Calculated properties

crystal  space group  case  functional  V/N [Å³ per atom]  lab value
Y6LuGaO  F-43m, No. 216  -  r²SCAN  26.2  -
MgCu2-type HfMo2  -  -  MACE-MPA-0 (machine-learned potential)  17.9  volume 17.93 Å³/atom (diffraction)
cubic potassium niobium oxide  -  at a pressure of 8 GPa  LAK  12.8  KNbO3 (P4mm) at ambient pressure: volume 12.98 Å³/atom (diffraction)
ordered In0.5Ga0.5P  P3m1, No. 156  -  optB88-vdW  24.1  -
NpCl3 (neptunium(III) chloride)  P63/m, No. 176  -  PET-OMat-S+D3(BJ) (machine-learned potential)  24.5  volume 25.36 Å³/atom (diffraction)
Sr2Cu3O5  Cmmm, No. 65  -  r²SCAN+SOC  13.1  -
Cu3Ag  Pmm2, No. 25  -  GGA-PBEsol  12.8  -
ScAlSb2  P63mc, No. 186  -  r²SCAN+D3(BJ)  27.7  -